DFT results

We ran GLLB-SC on wurtzite GaP [P63mc] (+0.8% uniaxial strain along [11-20]) and found that its theoretical band gap is 2.14 eV. Experimentally, GaP (P63mc) has a band gap of 2.19 eV (nanostructure, film, 10 K, photoluminescence excitation).

When Rh1 Ta1 [P2_1/m] is calculated with SG4 (remark: without LO-TO splitting), the highest zone-center phonon frequency is 214 cm⁻¹.

When Au1 I1 Rb2 [Cmcm] is calculated with r2SCAN, the formation energy is -1.06 eV per atom.

We ran r2SCAN-L on Ge1 Mg3 Se8 Zn3 [C2/m] (remark: doubtful: it includes the strain energy of another functional's geometry) and found that its formation energy is -0.76 eV per atom.